First-principles data

rhombohedral GaInO₃ (R3c), +3% biaxial strain in the (0001) plane by optB88-vdW -> hole conductivity effective mass (directional harmonic mean) 1.770 m0
L12 TaCo3 (Pm-3m) by MS2 -> N(E) within ~0.2 eV of E_F 0.575 states/eV per atom, mean Fermi velocity ⟨v_F⟩ 3.200 10⁵ m/s
monoclinic In₂Li₂S₃Se (C2) by PET-MAD-S 1.6 (machine-learned potential) -> lowest ω_opt(Γ) (< 0 if imaginary) 82.30 1/cm
monoclinic Hf₂NbNiSi₄ (Pm) by r2SCAN+rVV10 -> N(E) within ~0.2 eV of E_F 0.401 states/eV per atom
PbSiCS, sheet by r²SCAN (remark: doubtful) -> ionization energy 4.54 eV
ZrO2 (Pca21), +2.4% uniaxial strain along [001] by GGA-PBEsol -> strain energy per atom 6.043 meV per atom, σ_uniaxial (tensile > 0) 7.512 GPa
NiAs-type nickel bismuthide, -1% uniaxial strain along [0001] by r²SCAN -> lowest ω_opt(Γ) (< 0 if imaginary) 92.58 1/cm
orthorhombic Br₂F₂Sn (Cmmm) by DFT-LDA -> conduction-band effective mass 0.39 m0
orthorhombic GeLi₈O₈Si (Amm2), -0.8% uniaxial strain along [010] by PET-OMAD-S (machine-learned potential) -> strain energy per atom 0.277 meV per atom, σ_uniaxial (tensile > 0) -1.171 GPa
bcc cobalt metal by r²SCAN -> N(E) within ~0.2 eV of E_F 0.947 states/eV per atom, mean Fermi velocity ⟨v_F⟩ 4.885 10⁵ m/s, spin polarization near the Fermi level -72.87 %, maximum atom-resolved spin moment 1.968 Bohr magnetons; vs expt.: Co (Im-3m): ordered moment = 1.7 μB (film, for Co)
rhombohedral Li₂NbS₆Ta (R3) by GGA-PBE (remark: doubtful) -> one-third of the trace of the high-frequency dielectric tensor 14.39, zero-frequency electronic refractive index (directional average) 3.794
orthorhombic CdMnS₃Zn (Imm2), -1.5% biaxial strain in the (001) plane by PET-OMat-S+D3(BJ) (machine-learned potential) -> average volume per atom 21.6 Å³/atom
rutile (titanium(IV) oxide), +0.75% biaxial strain in the (001) plane by GW (G₀W₀@PBE) -> computed lowest direct bandgap 3.239 eV; vs expt.: unstrained TiO2 (rutile, P42/mnm): smallest direct gap = 3.2 eV
hexagonal Be₅Sc (P6/mmm), -1.5% biaxial strain in the (0001) plane by GGA-PBE -> computed band-gap energy 0.00 eV
rhombohedral Al₂GaInO₆ (R3) by HSE06@PBE -> computed band-gap energy 4.99 eV
rhombohedral HfMg₂O₆Si (R3) by GGA-PBE -> lattice parameter a 5.091 Å, length of lattice vector c 13.67 Å, density 5.701 g cm⁻³, average distance from each atom to its closest neighbor 1.895 Å, shortest O nearest-neighbour distance 1.789 Å, longest O bond length in the first coordination shell 2.176 Å
B3 zinc monoxide by HSE -> computed lowest direct bandgap 2.227 eV; vs expt.: band gap = 3.27 eV (zinc blende)
cubic C₄Ta₃V (Pm3̄m), on the lattice of Hf3VC4 by SevenNet-0 (machine-learned potential) -> B_0 220 GPa
BiS₃Sb, two-dimensional structure, -1.6% biaxial strain in its plane by WC -> computed lowest direct bandgap 1.229 eV
tetragonal BaCs₂I₆Sn (P4/m) by PET-OMat-S (machine-learned potential) -> modulus of rigidity (Hill average) 4.70 GPa, isotropic Young's modulus in the Voigt–Reuss–Hill (VRH) scheme 12.54 GPa, C11 16.06 GPa, C12 11.32 GPa, C13 7.05 GPa, C33 32.27 GPa
tetragonal Ca₂Cl₂O₂Zn (I4/mmm) by GGA-PBEsol -> conduction-band effective mass 0.77 m0
monoclinic MoO₆W (Pm), +2.4% uniaxial strain along [010] by rVV10 -> longest Mo bond length in the first coordination shell 2.104 Å, mean lateral strain ε_lat -1.101 %
CdI2-type vanadium(IV) telluride by HSE -> maximum atom-resolved spin moment 1.794 Bohr magnetons
tetragonal perovskite barium lead oxide by AM05 (remark: doubtful: it includes the strain energy of another functional's geometry) -> relative energy vs. the Imma polymorph 2.35 meV per atom